{"formula": "B20 RhSi", "case": "(001)-oriented surface, 7.1 Å thick", "xc": "DFT (r2SCAN)", "remark": "doubtful: it includes the strain energy of another functional's geometry", "surface energy [J/m2]": 1.50}
{"formula": "Ru2GeSi", "sg": "P21", "case": "(001) surface, 9.5 Å film", "xc": "DFT-LDA", "remark": "doubtful: it includes the strain energy of another functional's geometry", "surface energy [J/m2]": 2.67}
{"formula": "zinc-blende AlP", "sg": "F-43m", "case": "(110) surface, 9.7 Å film", "xc": "DFT (PBE)", "ionization energy [eV]": 5.72}
{"formula": "MoN6Ti3Zr2", "sg": "#8", "xc": "PET-OMat-S (machine-learned potential)", "elastic Debye temperature [K]": 659.8}
{"formula": "ilmenite-type O3TiZn", "sg": "#148", "case": "neutral O monovacancy, 40 atoms/cell", "xc": "DFT (PBEsol)", "calculated widest gap near the Fermi level [eV]": 1.439, "calculated gap between filled and empty levels [eV]": 1.282, "expt.": "undoped O3TiZn (R-3): band gap 3.06 eV"}
{"formula": "Ba2HfO4", "sg": "#139", "case": "neutral O monovacancy (next to 2 Hf), 35 atoms/cell", "xc": "DFT (PBEsol)", "mean outward shift of the defect site's first shell of neighbours [Å]": -0.004, "largest shift of a host atom [Å]": 0.041}
{"formula": "InGaSe2", "sg": "C2/m", "xc": "DFT (PBE)", "hole mass (harmonic mean over directions) [m_e]": 0.264}
{"formula": "O4TiZr", "sg": "#4", "case": "(001)-oriented surface, 5.1 Å thick", "xc": "DFT (PBE)", "ionization energy [eV]": 4.50}
{"formula": "AgP2BiSe6", "sg": "P21", "xc": "DFT (PBEsol)", "remark": "doubtful", "mean electron mass [m_e]": 0.96}
{"formula": "PdSSe", "sg": "#29", "case": "(010)-oriented surface, 11.4 Å thick", "xc": "DFT (PBEsol)", "electron affinity [eV]": 5.12}
{"formula": "delta′-NTi2", "sg": "#141", "case": "(001)-oriented surface, 6.6 Å thick", "xc": "DFT (PBEsol)", "work function [eV]": 3.59}
{"formula": "Ba4O12Sn2TiZr", "sg": "#139", "xc": "rigid-ion Morse (force field)", "shear modulus (Hill average) [GPa]": 91.87, "Young's modulus (Hill average) [GPa]": 231.6, "highest zone-centre vibration of the computed cell [cm⁻¹]": 825.8, "energy of mixing from Ba2TiSnO6 and Ba2ZrSnO6 in the P4/mmm structure [meV/atom]": -4.483}
{"formula": "C2NbZr", "sg": "#166", "case": "Mn on the Nb site, substituted fraction x = 1/7", "xc": "DFT-LDA", "remark": "doubtful: it includes the strain energy of another functional's geometry", "substitution energy [eV]": 2.96}
{"formula": "C2HfSi", "sg": "#160", "case": "In on the Si site, 14.3% In doping", "xc": "DFT (PBE)", "remark": "doubtful", "net spin moment of the cell [μB]": 0.280, "largest spin moment on one atom [μB]": 0.012}
{"formula": "AlInN2", "sg": "#156", "xc": "DFT (PBEsol)", "lattice constant a [Å]": 3.314, "lattice constant c [Å]": 16.24}
{"formula": "Ag4OS", "sg": "#215", "xc": "HSEsol", "calculated band gap [eV]": 1.76}
{"formula": "ceria (CeO2)", "sg": "#225", "case": "(111)-oriented surface, 6.2 Å thick", "xc": "PBE+D3", "calculated smallest direct gap [eV]": 1.952, "expt.": "bulk CeO2 (cubic fluorite, Fm-3m): smallest direct gap 3.27 eV (powder, UV-vis absorption)"}
{"formula": "CNTiZr", "sg": "#160", "case": "Si on the C site, substituted fraction x = 1/7", "xc": "DFT (PBEsol)", "substitution energy [eV]": 3.16}
{"formula": "Li3AgBe4P4", "sg": "I4mm", "case": "neutral P vacancy (site 2 of 3), 24-atom cell, from the pure elements", "xc": "DFT (PBE)", "defect formation energy [eV]": 3.31}
{"formula": "Cu", "case": "thin film exposing the (111) face, thickness ~8 Å, Pd replacing the outermost Cu atoms", "xc": "DFT (PBEsol)", "remark": "doubtful", "work function [eV]": 5.20}
{"formula": "BaSi", "sg": "#63", "case": "(100)-oriented surface, 7.4 Å thick", "xc": "DFT (PBEsol)", "density of states within about 0.2 eV of the Fermi level [states/eV per atom]": 0.849}
{"formula": "C3TaTiW", "sg": "#107", "case": "vanadium on the Ta site, substituted fraction x = 1/5", "xc": "DFT (PBE)", "density of states within about 0.4 eV of the Fermi level [states/eV per atom]": 0.351}
{"formula": "MoSe4W", "sg": "#187", "case": "Ta on the Mo site, substituted fraction x = 1/4", "xc": "DFT (r2SCAN)", "remark": "doubtful: it includes the strain energy of another functional's geometry", "substitution energy [eV]": -0.40}
{"formula": "Al2Mg3N8Si3", "sg": "#6", "xc": "DFT (r2SCAN)", "mean electron mass [m_e]": 0.38}
{"formula": "B20 GeRu", "case": "(001)-oriented surface, 9.7 Å thick", "xc": "HSE03", "calculated band gap [eV]": 0.00, "expt.": "bulk GeRu (B20 cubic, P213): band gap 0.15 eV (ceramic, electrical resistivity)"}
{"formula": "GeN4Si2", "sg": "#11", "xc": "HSE06@PBE", "calculated band gap [eV]": 5.22}
{"formula": "alpha-quartz GeO2", "sg": "#154", "case": "(10-11)-oriented surface, 10.5 Å thick", "xc": "WC", "calculated smallest direct gap [eV]": 0.909, "expt.": "bulk GeO2 (hexagonal, quartz type, P3121): band gap 6.6 eV"}
{"formula": "MnNiSeTe", "sg": "#156", "xc": "DFT (PBE)", "remark": "doubtful", "density of states within about 0.4 eV of the Fermi level [states/eV per atom]": 0.543, "spin polarisation near the Fermi level [%]": 19.59, "largest spin moment on one atom [μB]": 3.688}
{"formula": "B2 AuMg", "case": "(110)-oriented surface, 13.8 Å thick", "xc": "LDA (VWN)", "remark": "doubtful: it includes the strain energy of another functional's geometry", "surface energy [J/m2]": 1.06}
{"formula": "Al2CoRu", "sg": "#123", "xc": "DFT (PBE)", "density of states within about 0.2 eV of the Fermi level [states/eV per atom]": 0.532, "mean Fermi velocity [10⁵ m/s]": 4.097}
{"formula": "Ge2MoSi4W2", "sg": "#42", "case": "(100)-oriented surface, 6.9 Å thick", "xc": "PET-OMAD-S (machine-learned potential)", "surface energy [J/m2]": 2.02}
{"formula": "Ag2AlMg", "sg": "#225", "case": "Au on the Ag site, substituted fraction x = 1/16", "xc": "DFT (PBE)", "density of states within about 0.4 eV of the Fermi level [states/eV per atom]": 0.241}